Calculated properties

- MgV2O6 (C2/m), temperature: 300: Boltzmann equation in PET-MAD, on a structure that the potential relaxed and DFT didn't share of the lattice thermal conductivity that is tunnelling between modes at 300 K by the Boltzmann equation in a learned potential 12.53 %, share of the heat-carrying phonons' scattering that is by four-phonon collisions at 300 K by the Boltzmann equation in a learned potential 9.7 %, free path beyond which half of the heat is carried at 300 K by the Boltzmann equation in a learned potential 4.7 nm, lattice thermal conductivity along a at 300 K by the Boltzmann equation in a learned potential 4.03 W/(m K), lattice thermal conductivity along b at 300 K by the Boltzmann equation in a learned potential 6.10 W/(m K), lattice thermal conductivity along c at 300 K by the Boltzmann equation in a learned potential 3.75 W/(m K)
- CsV3Te2O12 (P63), temperature: 300: Boltzmann equation in PET-MAD, on a structure that the potential relaxed and DFT didn't share of the lattice thermal conductivity that is tunnelling between modes at 300 K by the Boltzmann equation in a learned potential 15.70 %, share of the heat-carrying phonons' scattering that is by four-phonon collisions at 300 K by the Boltzmann equation in a learned potential 3.3 %, free path beyond which half of the heat is carried at 300 K by the Boltzmann equation in a learned potential 24.3 nm, lattice thermal conductivity along a at 300 K by the Boltzmann equation in a learned potential 1.74 W/(m K), lattice thermal conductivity along b at 300 K by the Boltzmann equation in a learned potential 1.74 W/(m K), lattice thermal conductivity along c at 300 K by the Boltzmann equation in a learned potential 1.65 W/(m K)
- Ag3TaSe4 (P-43m), temperature: 300: Boltzmann equation in PET-MAD, on a structure that the potential relaxed and DFT didn't share of the lattice thermal conductivity that is tunnelling between modes at 300 K by the Boltzmann equation in a learned potential 7.04 %, share of the heat-carrying phonons' scattering that is by four-phonon collisions at 300 K by the Boltzmann equation in a learned potential 37.2 %, free path beyond which half of the heat is carried at 300 K by the Boltzmann equation in a learned potential 45.5 nm, lattice thermal conductivity along a at 300 K by the Boltzmann equation in a learned potential 1.29 W/(m K), lattice thermal conductivity along b at 300 K by the Boltzmann equation in a learned potential 1.29 W/(m K), lattice thermal conductivity along c at 300 K by the Boltzmann equation in a learned potential 1.29 W/(m K)
- BaLa2In2O7 (P4_2/mnm), temperature: 300: Boltzmann equation in PET-MAD, on a structure that the potential relaxed and DFT didn't share of the lattice thermal conductivity that is tunnelling between modes at 300 K by the Boltzmann equation in a learned potential 30.02 %, share of the heat-carrying phonons' scattering that is by four-phonon collisions at 300 K by the Boltzmann equation in a learned potential 4.6 %, free path beyond which half of the heat is carried at 300 K by the Boltzmann equation in a learned potential 20.8 nm, lattice thermal conductivity along a at 300 K by the Boltzmann equation in a learned potential 2.28 W/(m K), lattice thermal conductivity along b at 300 K by the Boltzmann equation in a learned potential 2.28 W/(m K), lattice thermal conductivity along c at 300 K by the Boltzmann equation in a learned potential 2.01 W/(m K)
- InGa3N4 (P3m1), temperature: 300: Boltzmann equation in PET-MAD, on a structure that the potential relaxed and DFT didn't share of the lattice thermal conductivity that is tunnelling between modes at 300 K by the Boltzmann equation in a learned potential 0.00 %, share of the heat-carrying phonons' scattering that is by four-phonon collisions at 300 K by the Boltzmann equation in a learned potential 5.0 %, free path beyond which half of the heat is carried at 300 K by the Boltzmann equation in a learned potential 190.9 nm, lattice thermal conductivity along a at 300 K by the Boltzmann equation in a learned potential 96.20 W/(m K), lattice thermal conductivity along b at 300 K by the Boltzmann equation in a learned potential 96.20 W/(m K), lattice thermal conductivity along c at 300 K by the Boltzmann equation in a learned potential 58.11 W/(m K); vs measured: In0.25Ga0.75N (alloy, P63mc): thermal conductivity 2.8 W/(m K) (film, 608 nm, 295 K, time-domain thermoreflectance)
- GaO (P42/m), temperature: 300: Boltzmann equation in PET-MAD, on a structure that the potential relaxed and DFT didn't share of the lattice thermal conductivity that is tunnelling between modes at 300 K by the Boltzmann equation in a learned potential 1.00 %, share of the heat-carrying phonons' scattering that is by four-phonon collisions at 300 K by the Boltzmann equation in a learned potential 9.0 %, free path beyond which half of the heat is carried at 300 K by the Boltzmann equation in a learned potential 71.8 nm, lattice thermal conductivity along a at 300 K by the Boltzmann equation in a learned potential 13.05 W/(m K), lattice thermal conductivity along b at 300 K by the Boltzmann equation in a learned potential 13.05 W/(m K), lattice thermal conductivity along c at 300 K by the Boltzmann equation in a learned potential 36.48 W/(m K)
- MgTiWFeCoAs3 (P3m1), temperature: 300: Boltzmann equation in PET-MAD, on a structure that the potential relaxed and DFT didn't share of the lattice thermal conductivity that is tunnelling between modes at 300 K by the Boltzmann equation in a learned potential 1.98 %, share of the heat-carrying phonons' scattering that is by four-phonon collisions at 300 K by the Boltzmann equation in a learned potential 3.7 %, free path beyond which half of the heat is carried at 300 K by the Boltzmann equation in a learned potential 30.6 nm, lattice thermal conductivity along a at 300 K by the Boltzmann equation in a learned potential 9.53 W/(m K), lattice thermal conductivity along b at 300 K by the Boltzmann equation in a learned potential 9.53 W/(m K), lattice thermal conductivity along c at 300 K by the Boltzmann equation in a learned potential 3.05 W/(m K)
- CsCuSiTe3 (P2_13), temperature: 300: Boltzmann equation in PET-MAD, on a structure that the potential relaxed and DFT didn't share of the lattice thermal conductivity that is tunnelling between modes at 300 K by the Boltzmann equation in a learned potential 45.69 %, share of the heat-carrying phonons' scattering that is by four-phonon collisions at 300 K by the Boltzmann equation in a learned potential 4.9 %, free path beyond which half of the heat is carried at 300 K by the Boltzmann equation in a learned potential 20.6 nm, lattice thermal conductivity along a at 300 K by the Boltzmann equation in a learned potential 0.26 W/(m K), lattice thermal conductivity along b at 300 K by the Boltzmann equation in a learned potential 0.26 W/(m K), lattice thermal conductivity along c at 300 K by the Boltzmann equation in a learned potential 0.26 W/(m K)
- CuCrS2 (R3m), temperature: 300: Boltzmann equation in PET-OMat, on a structure that the potential relaxed and DFT didn't share of the lattice thermal conductivity that is tunnelling between modes at 300 K by the Boltzmann equation in a learned potential 7.39 %, share of the heat-carrying phonons' scattering that is by four-phonon collisions at 300 K by the Boltzmann equation in a learned potential 18.5 %, free path beyond which half of the heat is carried at 300 K by the Boltzmann equation in a learned potential 24.3 nm, lattice thermal conductivity along a at 300 K by the Boltzmann equation in a learned potential 2.60 W/(m K), lattice thermal conductivity along b at 300 K by the Boltzmann equation in a learned potential 2.60 W/(m K), lattice thermal conductivity along c at 300 K by the Boltzmann equation in a learned potential 1.70 W/(m K)
- K3Na2CuP18 (P1), temperature: 300: Boltzmann equation in PET-MAD, on a structure that the potential relaxed and DFT didn't share of the lattice thermal conductivity that is tunnelling between modes at 300 K by the Boltzmann equation in a learned potential 56.89 %, share of the heat-carrying phonons' scattering that is by four-phonon collisions at 300 K by the Boltzmann equation in a learned potential 14.5 %, free path beyond which half of the heat is carried at 300 K by the Boltzmann equation in a learned potential 3.5 nm, lattice thermal conductivity along a at 300 K by the Boltzmann equation in a learned potential 0.36 W/(m K), lattice thermal conductivity along b at 300 K by the Boltzmann equation in a learned potential 0.27 W/(m K), lattice thermal conductivity along c at 300 K by the Boltzmann equation in a learned potential 0.25 W/(m K)
- KYTe2 (R-3m), temperature: 300, grain: 50: Boltzmann equation in PET-MAD, on a structure that the potential relaxed and DFT didn't share of the lattice thermal conductivity that is tunnelling between modes at 300 K by the Boltzmann equation in a learned potential 3.00 %, share of the heat-carrying phonons' scattering that is by four-phonon collisions at 300 K by the Boltzmann equation in a learned potential 14.0 %, free path beyond which half of the heat is carried at 300 K by the Boltzmann equation in a learned potential 17.2 nm, lattice thermal conductivity along a at 300 K by the Boltzmann equation in a learned potential 3.66 W/(m K), lattice thermal conductivity along b at 300 K by the Boltzmann equation in a learned potential 3.66 W/(m K), lattice thermal conductivity along c at 300 K by the Boltzmann equation in a learned potential 2.08 W/(m K)
- CuPd3O4 (Cmmm), temperature: 300: Boltzmann equation in PET-MAD, on a structure that the potential relaxed and DFT didn't share of the lattice thermal conductivity that is tunnelling between modes at 300 K by the Boltzmann equation in a learned potential 0.38 %, share of the heat-carrying phonons' scattering that is by four-phonon collisions at 300 K by the Boltzmann equation in a learned potential 8.8 %, free path beyond which half of the heat is carried at 300 K by the Boltzmann equation in a learned potential 113.2 nm, lattice thermal conductivity along a at 300 K by the Boltzmann equation in a learned potential 35.73 W/(m K), lattice thermal conductivity along b at 300 K by the Boltzmann equation in a learned potential 53.49 W/(m K), lattice thermal conductivity along c at 300 K by the Boltzmann equation in a learned potential 45.47 W/(m K)